Compound	Symmetry	System	Functional	Incompressibility [GPa]	experiment
rhombohedral gallium oxide (Ga2O3)	R-3	keeping the Al2O3 lattice	DFT-PBEsol	300	unstrained Ga2O3 (C2/m): bulk modulus = 182.6 GPa (single crystal, resonant ultrasound spectroscopy)
CsCl-type AgSc	-	-	DFT-PBE	82	-
MgZnSe2	P3m1	-	DFT (LDA)	58	-
InTe	C2/m	-	PBE+D3(BJ)	31	InTe (I4/mcm): bulk modulus = 28.7 GPa (high-pressure diffraction)
Sn2CdSeTe2	P21/m	-	PET-OMat-S (machine-learned potential)	35	-
tetragonal ordered Mg2Sn0.5Ge0.5	P4/mmm	-	SevenNet-l3i5 (machine-learned potential)	46	-
GaSb	F-43m	on the lattice of InSb	DFT-PBE	15	unstrained GaSb (zincblende, F-43m): bulk modulus = 57 GPa
tetragonal ordered Ba0.5Ca0.5NbO3	P4/mmm	-	SevenNet-l3i5 (machine-learned potential)	168	-
YSc2Al3N6	Cm	-	DFT-PBEsol	156	-
cubic Te	Pm-3m	-	r²SCAN+D3(BJ)	57	Te (P3121): bulk modulus = 23 GPa (298 K)
MgHg3S4	Pm	-	PET-OMat-S (machine-learned potential)	51	-
4H-Ag	P63/mmc	started as P63/mmc	GFN1-xTB (tight binding)	112	Ag (Fm-3m): bulk modulus = 104 GPa (300 K)
rhombohedral ordered MnZr0.5Ti0.5O3	R3	-	SevenNet-0 (machine-learned potential)	140	-
zinc selenide (ZnSe)	-	-	DFT (LDA)	72	bulk modulus = 62 GPa (zincblende, ultrasonic)
tetragonal ordered Sc0.5In0.5N	P4/mmm	-	DFT-PBE	178	-
chalcopyrite MgSiP2	-	-	SevenNet-0 (machine-learned potential)	70	-
tetragonal calcium lead hafnium oxide (CaPbHf2O6)	P4/mmm	-	DFT-r2SCAN	177	-
orthorhombic In2GaP2Sb	Imm2	-	PET-OMat-S (machine-learned potential)	53	-
monoclinic Hg6S2SeTe3	Cm	-	SevenNet-0 (machine-learned potential)	36	-
monoclinic Fe-Co-Pd compound Fe3CoPd8	P2/m	-	EAM (force field)	195	-
orthorhombic In3P2As	Pmn2_1	-	PET-MAD-S 1.6 (machine-learned potential)	62	-
cubic Ti-Mo-Pt compound TiMoPt4	F-43m	-	EAM (force field)	202	-
Ga2TeSe	P-3m1	-	MACE-MPA-0+D3(BJ) (machine-learned potential)	32	-
SnHfO3	Pm-3m	-	MACE-MPA-0 (machine-learned potential)	165	-
Si7Ge	P-43m	-	DFT-r2SCAN	94	-
rock-salt NaCl	Fm-3m	-	revPBE	20	bulk modulus = 24 GPa (rock salt)
cubic Heusler Ni2MnGa	-	-	DFT-PBEsol	185	bulk modulus = 146 GPa (L2_1)
SiGe	P63mc	on the lattice of SiSn	DFT-PBEsol	21	-
TiTaRu2	P4/mmm	-	PET-MAD-S 1.6 (machine-learned potential)	162	-
CsCl-type MgRh	-	-	DFT-PBEsol	130	-
rhombohedral Ti-Zr-Al compound Ti2Zr3Al	R32	-	PET-OMat-S (machine-learned potential)	91	-
purple plague (AuAl2)	Fm-3m	on the lattice of AuGa2	SevenNet-0 (machine-learned potential)	69	-